Computed values

BaMg2Bi2 (P-3m1)
functional: PET-MAD-S 1.6 (machine-learned potential)
direction-averaged lattice contribution to the thermal conductivity at room temperature: 4.868 W m⁻¹ K⁻¹
κph(300 K) perpendicular to the c axis: 4.869 W m⁻¹ K⁻¹
lattice contribution to the c-axis thermal conductivity at room temperature: 4.867 W m⁻¹ K⁻¹
average lattice thermal conductivity of the isotopically pure crystal at room temperature: 4.903 W m⁻¹ K⁻¹

TiSiC2 (#160), (0001) plane strained biaxially by +2%
functional: GW (G₀W₀@PBE)
calculated band-gap energy: 1.8 eV

GaN (gallium nitride)
functional: PBEsol
V/N: 11 Å^3/atom
experiment: volume 11.52 Å³/atom (diffraction)

θ-TaN (P-6m2), +2.25% uniaxial strain along [1-100], other dimensions held
functional: PET-OMat-S (machine-learned potential)
energy relative to the unstrained structure: 10.73 meV/atom
tension-positive uniaxial stress: 13.61 GPa

Ge (germanium), under 4 GPa
functional: PBEsol on HSE06 bands + spin-orbit coupling
directionally averaged electron mobility at room temperature: 853.0 cm²/Vs
μp at room temperature (isotropic average): 2055 cm²/Vs
experiment: Ge (Fd-3m) at ambient pressure: hole mobility 0.182 m²/(V s) (300 K, intrinsic); Ge (diamond cubic, Fd-3m) at ambient pressure: electron mobility 0.39 m²/(V s) (298 K)

beta-brass (CuZn) (Pm-3m), at 4 GPa
functional: PBEsol
V/N: 12 Å^3/atom
experiment: CuZn (Pm-3m) at ambient pressure: volume 12.77 Å³/atom (diffraction)

Pt2Si (I4/mmm), +1.12% shear strain between [100] and [001]
functional: PBEsol
wavenumber of the lowest-lying optical phonon at the Brillouin zone centre (negative if imaginary): 137.4 1/cm
λep: 0.264
electron mean free path at room temperature: 36.10 nm

HfZr2C2N (#156)
functional: LDA
formation energy per atom: -1.4 eV atom⁻¹

ordered Ga0.5Al0.5P (#160)
functional: r2SCAN
V/N: 20 Å^3/atom

Al3GaP4 (P-43m)
functional: PET-OMat-S (machine-learned potential)
formation energy per atom: -0.6 eV atom⁻¹

2H-germanium carbide, (0001) plane strained biaxially by +1%
functional: PBEsol
energy relative to the unstrained structure: 3.163 meV/atom
mean in-plane normal stress in the tension-positive convention: 4.810 GPa

wurtzite InN (P63mc), -1.5% biaxial strain in the (0001) plane
functional: PBEsol
lattice strain Δd/d0 of the (0001) planes: 1.176 %

Ru4AlSi3 (#229)
functional: PET-OMAD-S (machine-learned potential)
Voigt–Reuss–Hill shear modulus: 113.6 GPa
modulus of elasticity (Hill average): 293.7 GPa
highest Gamma-point phonon wavenumber of the calculated cell: 367.0 1/cm
Poisson's ratio (Hill): 0.293
aggregate compressional wave velocity VP: 6.708 km/s
vt (polycrystal): 3.628 km/s

pyrite-type platinum diantimonide (#205)
functional: r2SCAN
V/N: 23 Å^3/atom
experiment: volume 22.28 Å³/atom (diffraction)

AlN (aluminum nitride)
functional: PBEsol
calculated minimum direct band gap: 4.112 eV
experiment: band gap 5.9 eV (hexagonal, 293 K)

BaS (barium sulfide) (#225), lattice fixed to that of SrS
functional: PBE
Voigt–Reuss–Hill shear modulus: 29.93 GPa
modulus of elasticity (Hill average): 80.43 GPa
elastic tensor component C11: 197.3 GPa
elastic tensor component C12: 30.14 GPa
elastic tensor component C44: 12.49 GPa